We ran rSCAN on gamma-P3N5 (space group Imm2, No. 44) and found that its volume is 9 Å3/atom. When P3N5 (Imm2) is measured, the volume is 9.25 Å³/atom (diffraction). When α-CdSO4 (space group Pmn21, No. 31) is calculated with AM05, the volume is 12 Å3/atom. In experiments on CdSO4 (Pmn21), the volume is 12.12 Å³/atom (diffraction).